CuNbO3 [C2/m] by a Pourbaix diagram (r2SCAN, with tabulated energies of ions and oxides) => maximum fraction of atoms other than O and H dissolved or released as gas at pH 1 between −0.7 and 0.7 V 50 %, PBR based on oxygen-containing solid products at the largest decomposition driving force (pH 1, −0.7 to 0.7 V) 0.0, maximum aqueous decomposition free energy ΔG_pbx between −0.7 and 0.7 V at pH 1 0.53 eV atom⁻¹
TlTaO3 [No. 109] by a Pourbaix diagram (r2SCAN, with tabulated energies of ions and oxides) => maximum fraction of atoms other than O and H dissolved or released as gas at pH 1 between −0.7 and 0.7 V 50 %, PBR based on oxygen-containing solid products at the largest decomposition driving force (pH 1, −0.7 to 0.7 V) 0.0, maximum aqueous decomposition free energy ΔG_pbx between −0.7 and 0.7 V at pH 1 0.22 eV atom⁻¹
Hg3Te2Se [Cc] by a Pourbaix diagram (r2SCAN+rVV10, with tabulated energies of ions and oxides) => maximum fraction of atoms other than O and H dissolved or released as gas at pH 1 between −0.7 and 0.7 V 67 %, PBR based on oxygen-containing solid products at the largest decomposition driving force (pH 1, −0.7 to 0.7 V) 0.0, maximum aqueous decomposition free energy ΔG_pbx between −0.7 and 0.7 V at pH 1 0.38 eV atom⁻¹
Rb2Hg3Te4 [No. 72] by a Pourbaix diagram (r2SCAN+rVV10, with tabulated energies of ions and oxides) => maximum fraction of atoms other than O and H dissolved or released as gas at pH 1 between −0.7 and 0.7 V 100 %, PBR based on oxygen-containing solid products at the largest decomposition driving force (pH 1, −0.7 to 0.7 V) 0.0, maximum aqueous decomposition free energy ΔG_pbx between −0.7 and 0.7 V at pH 1 0.69 eV atom⁻¹
TlGaO2 [No. 92] by a Pourbaix diagram (r2SCAN, with tabulated energies of ions and oxides) => maximum fraction of atoms other than O and H dissolved or released as gas at pH 1 between −0.7 and 0.7 V 100 %, PBR based on oxygen-containing solid products at the largest decomposition driving force (pH 1, −0.7 to 0.7 V) 0.0, maximum aqueous decomposition free energy ΔG_pbx between −0.7 and 0.7 V at pH 1 0.45 eV atom⁻¹
TlNbO3 [No. 46] by a Pourbaix diagram (r2SCAN, with tabulated energies of ions and oxides) => maximum fraction of atoms other than O and H dissolved or released as gas at pH 1 between −0.7 and 0.7 V 50 %, PBR based on oxygen-containing solid products at the largest decomposition driving force (pH 1, −0.7 to 0.7 V) 0.0, maximum aqueous decomposition free energy ΔG_pbx between −0.7 and 0.7 V at pH 1 0.40 eV atom⁻¹
Bi2TeSe2 [Pnma] by a Pourbaix diagram (r2SCAN+rVV10, with tabulated energies of ions and oxides) => maximum fraction of atoms other than O and H dissolved or released as gas at pH 1 between −0.7 and 0.7 V 100 %, PBR based on oxygen-containing solid products at the largest decomposition driving force (pH 1, −0.7 to 0.7 V) 0.0, maximum aqueous decomposition free energy ΔG_pbx between −0.7 and 0.7 V at pH 1 0.63 eV atom⁻¹
Y2MgSe4 spinel by a Pourbaix diagram (r2SCAN+rVV10, with tabulated energies of ions and oxides) => maximum fraction of atoms other than O and H dissolved or released as gas at pH 1 between −0.7 and 0.7 V 100 %, PBR based on oxygen-containing solid products at the largest decomposition driving force (pH 1, −0.7 to 0.7 V) 0.0, maximum aqueous decomposition free energy ΔG_pbx between −0.7 and 0.7 V at pH 1 1.76 eV atom⁻¹